Simulation summary

1. HgCdIn2I4 (space group C2/m): r2SCAN+rVV10 formation energy -0.50 eV/atom
2. Tl2Cr2AsS6 (space group C2/m): r2SCAN formation energy -0.66 eV/atom
3. silver molybdenum oxide Ag2MoO4 (space group Fd-3m): r2SCAN formation energy -1.31 eV/atom [lab value: formation enthalpy = -840.9 kJ/mol]
4. KBiP2S7 (space group P21/c): r2SCAN+rVV10 formation energy -0.60 eV/atom